Q: What does r2SCAN+SOC give for ordered GaSb₀.₂₅As₀.₇₅ in Cm, #8 (+3% uniaxial strain along [001])?
A: The energy relative to the unstrained structure is 7.246 meV per atom and the uniaxial normal stress (compression negative) is 3.179 GPa.

Task: estimate the PET-OMat-S (machine-learned potential) result for PtRhV₄ in F4̄3m, #216.
Answer: lowest optical-branch frequency at the BZ center (negative for an imaginary mode) 125.0 cm^-1

Q: What does DFT-r2SCAN give for CuV₇ in I4/mmm, #139?
A: The electronic DOS in a window of about ±0.2 eV centered on the Fermi energy is 1.156 states/eV per atom.

Task: estimate the PBEsol+D3(BJ)-ATM result for potassium cyanide in Cc, #9 (at 1.5 GPa).
Answer: cell volume per atom 19.7 Å³/atom

Task: estimate the DFT-r2SCAN result for MgSn₂Pb₂Te₅ in R3m, #160.
Answer: cell volume per atom 32.2 Å³/atom

Q: What does WC give for U₂KTe₆ in Immm, #71 (+0.75% uniaxial strain along [001])?
A: The magnetization M is 0.42 μ_B/atom.

Q: What does PET-OMat-S (machine-learned potential) give for Ti3C2Si in P63/mmc (at 1.5 GPa)?
A: The cell volume per atom is 12.0 Å³/atom.
In the lab, Ti3C2Si (P63/mmc) at ambient pressure shows a volume of 11.89 Å³/atom (diffraction).

Q: What does DFT-PBEsol give for CdBH₅ in C2/c, #15 (-0.5% biaxial strain in the (001) plane)?
A: The computed lowest direct band-gap energy E_dir is 2.252 eV.

Q: What does DFT (LDA) give for CoTa in Cmcm, #63 (remark: doubtful: it includes the strain energy of another functional's geometry)?
A: The ΔEf is -0.27 eV atom⁻¹.

Task: estimate the r2SCAN+rVV10 result for In₂SnSe₄ in R3̄m, #166 (R-3m order with 40% unlike pairs).
Answer: electronic DOS in a window of about ±0.4 eV centered on the Fermi energy 0.108 states/eV per atom

Task: estimate the PBEsol+D3(BJ) result for C₆H₈As₂ in P2₁/c, #14.
Answer: computed E_gap 1.02 eV

Q: What does DFT (LDA) give for ordered Al₀.₅Ga₀.₅Se in Cm, #8 (remark: doubtful: it includes the strain energy of another functional's geometry)?
A: The ΔEf is -0.62 eV atom⁻¹.

Q: What does SevenNet-0 (machine-learned potential) give for InMnTiC in P6₃mc, #186?
A: The compression modulus is 88 GPa.

Q: What does DFT (LDA) give for Ni2Cu2Sn3 in Amm2?
A: The ΔEf is 0.01 eV atom⁻¹.

Task: estimate the LAK result for Mo₄V₃ in I4/mmm, #139.
Answer: electronic DOS in a window of about ±0.2 eV centered on the Fermi energy 0.606 states/eV per atom

Task: estimate the MS0 result for a sheet of HfSn₂S₆.
Answer: E_vac − E_VBM 6.99 eV

Task: estimate the DFT-r2SCAN result for PtMg₂Sr in Cmcm, #63.
Answer: cell volume per atom 24.9 Å³/atom

Task: estimate the vdW-DF3-opt1 result for ordered Cd₀.₆Zn₀.₄S₀.₆Te₀.₄ in I4̄m2, #119.
Answer: cell volume per atom 26.2 Å³/atom

Task: estimate the DFT-PBEsol result for Sn₂AuNi₃ in P3m1, #156.
Answer: cell volume per atom 16.3 Å³/atom

Q: What does WC give for chalcopyrite zinc germanium phosphide in I4̄2d, #122?
A: The hole effective mass (harmonic mean over directions) is 0.195 m_0.
Measurements on it find a hole mass of 0.5 m_e (chalcopyrite).

Q: What does PBEsol+SOC give for Ti₂SrEuO₆ in I4̄2m, #121?
A: The electronic DOS in a window of about ±0.2 eV centered on the Fermi energy is 0.841 states/eV per atom, the maximum local spin moment is 6.384 μ_B and the magnitude of the largest atomic orbital magnetic moment is 0.559 μ_B.

Q: What does vdW-DF3-opt1 give for ordered OsAl₁.₅Ga₀.₅ in C2, #5?
A: The ΔEf is -0.44 eV atom⁻¹.

Q: What does PET-OMat-S (machine-learned potential) give for Zr3NbN in Pm-3m?
A: The isotropic aggregate VP is 5.838 km/s, the isotropic aggregate VS is 2.999 km/s and the θD^el is 379.8 K.

Task: estimate the DFT-PBEsol result for bcc aluminum.
Answer: computed E_gap 0.00 eV
Experimentally, Al (phase not stated) has a band gap of 0 eV (a metal, no gap).